Compound; Symmetry; System; Method; Remark; Result; experiment
chromium (Cr); -; (111) film, thickness ~11 Å, Fe replacing the outermost Cr atoms; r2SCAN; doubtful; net magnetization 0.4 μB/atom; -
rhombohedral Sb2Se2Te; R3m, No. 160; sheet, 3L; LDA; doubtful; ionization energy 5.5 eV; -
CdZn4Se5; I-4m2; -; PBEsol; -; calculated minimum vertical band gap 0.987 eV; Cd0.2Zn0.8Se (alloy, zincblende, F-43m): band gap 2.37 eV (film, 300 K, spectroscopic ellipsometry)
trigonal InGa3Se4; P3m1, No. 156; neutral antisite gallium on the selenium sublattice (GaSe) (site 3 of 4), periodic cell with 32 atoms; LDA; doubtful: the moment doesn't fit the electron count, so bands are partly filled on this k-mesh; "total magnetization of the cell 0.557 Bohr magnetons; highest spin moment of any atom 0.188 Bohr magnetons"; -
cubic indium nitride; -; (110) face, slab thickness = 3.6 Å; PBE+D3(BJ); -; EA 4.1 eV; InN (P63mc): electron affinity 5.8 eV (approximate)
rhombohedral PbHgS2; R3m, No. 160; (11-20) face, slab thickness = 4.1 Å; LAK; -; EA 3.1 eV; -
alpha-copper indium diselenide; -; (110) face, slab thickness = 4.1 Å; r2SCAN; -; "average nearest-neighbour interatomic distance 2.438 Å; extent of the slab's atomic coordinates along the surface normal 2.712 Å; shortest interatomic distance d_min 2.328 Å"; -
trigonal SrAl2Si2; P-3m1, No. 164; cadmium on the aluminum site (CdAl), 1/12 substitution; PBEsol; -; N(E) within ~0.4 eV of E_F 0.187 states/eV per atom; -
hexagonal TaSiC2; P63mc, No. 186; (11-20) face, slab thickness = 6.4 Å; PBE; -; N(E) within ~0.2 eV of E_F 0.258 states/eV per atom; -
trigonal Co3AlFe2; P-3m1, No. 164; -; PBE; -; formation energy from the elements -0.3 eV/atom; -
monoclinic Mg3Cd3Se4S2; Cm, No. 8; -; MACE-MPA-0 (machine-learned potential); -; "aggregate shear-wave velocity V_S 1.977 km/s; θ_D from elastic constants 219.3 K"; -
orthorhombic MnFePdNi; Ama2, No. 40; (100) face, slab thickness = 6.5 Å; PET-OMat-S (machine-learned potential); -; surface formation energy 1.6 J/m^2; -
monoclinic HfZrGeTiO8; P2, No. 3; -; MACE-MPA-0 (machine-learned potential); -; bulk modulus 168 GPa; -
orthorhombic Na2Mg2SbAs; Pmma, No. 51; selenium on the antimony site (SeSb), 1/4 substitution; PBE; doubtful: it includes the strain energy of another functional's geometry; energy of substitution -0.4 eV; -
KI; -; (001) film, about 11 Å thick; PBEsol; -; calculated band-gap energy 3.9 eV; -
orthorhombic tantalum(V) nitride (Ta3N5); Cmcm, No. 63; (001) face, slab thickness = 5.1 Å; PBEsol; -; "average nearest-neighbour interatomic distance 1.928 Å; extent of the slab's atomic coordinates along the surface normal 4.082 Å; shortest interatomic distance d_min 1.872 Å"; -